DFT results

With r2SCAN+rVV10, we obtain for Mo2SeTe3 (space group Pmn21) (remark: doubtful: it includes the strain energy of another functional's geometry) a formation energy from the elements of -0.4 eV atom⁻¹. With PBEsol, we obtain for the (001) surface of HfNb2CN2 (space group Immm) (18.8 Å film) an average nearest-neighbor distance of 2.167 Å, a z_max − z_min of the slab's atomic positions of 17.16 Å and a shortest interatomic contact of 2.065 Å. With PW91+U, we obtain for Fe substituting for Zn in MgZn2O3 (space group I-4m2) (under -2.4% of biaxial strain in the (001) plane, 1 in 18) a total spin moment per cell of 4.062 μ_B and a highest spin moment of any atom of 3.674 μ_B. With RPBE, we obtain for the (11-20) surface of Si2GeSn (space group P3m1) (8.1 Å film, hydrogen-capped) an ionisation energy of 4.7 eV. With r2SCAN, we obtain for B1 lead(II) telluride (110) (18.6 Å slab) an ionisation energy of 5.0 eV. As measured, PbTe (Fm-3m) has an ionisation energy of 5 eV (photoemission threshold). With PBE, we obtain for ScVGe2Si2 (010) (space group Amm2, #38) (7.3 Å slab) a N(E) within ~0.2 eV of E_F of 0.771 states/eV per atom. Calculations on a neutral Zr vacancy (site 1 of 2) in Zr3TiN4 (space group P4/mmm) (under +0.75% of biaxial strain in the (001) plane, 32-atom cell, from the pure elements) with r2SCAN+SOC (remark: doubtful: it includes the strain energy of another functional's geometry) yield an energy of formation of 2.9 eV. Calculations on wolframite-type zinc tungstate (001) (5.0 Å slab) with PBE yield a computed E_g of 3.8 eV. With LDA, we obtain for trigonal tellurium (0001) (15.9 Å slab) an average nearest-neighbor distance of 2.843 Å and a z_max − z_min of the slab's atomic positions of 13.10 Å. With PBE+D3, we obtain for arsenic selenide (As2Se3) (space group R-3m, #166) a formation energy from the elements of -0.1 eV atom⁻¹. Experimentally, As2Se3 (P21/c) has a formation enthalpy of -85.9 kJ/mol (at 298 K, by fluorine combustion calorimetry). With PBEsol, we obtain for a neutral N vacancy (V_N) (site 1 of 3) in Zr6CN3 (space group R3, #146) (relative to the pure elements, supercell of 30 atoms) (remark: doubtful: it includes the strain energy of another functional's geometry) an energy of formation of 3.9 eV. With MACE-MPA-0 (machine-learned potential), we obtain for BaSrCd2As4O14 (space group P1, #1) a polycrystalline transverse sound velocity of 2.323 km/s and a θ_D from the mean sound velocity of 313.3 K. Calculations on Ge3Si4 (space group R3m, #160) with PBE0 yield a computed width of the largest electronic gap close to E_F of 1.520 eV and a computed E_LUMO − E_HOMO of 1.520 eV. With PBE, we obtain for Pb3SSeTe (space group P3m1, #156) (remark: doubtful: it includes the strain energy of another functional's geometry) a formation energy from the elements of -0.5 eV atom⁻¹. With PBEsol, we obtain for a Se-on-As substitution (Se_As) in InAlAsSb (space group R3m, #160) (1 out of 7) (remark: doubtful) a N(E) within ~0.4 eV of E_F of 0.138 states/eV per atom. Calculations on a 2D form of ZrTiSe4 (space group P2/m, #10) (2-layer stack) with r2SCAN yield a computed E_g of 0.0 eV.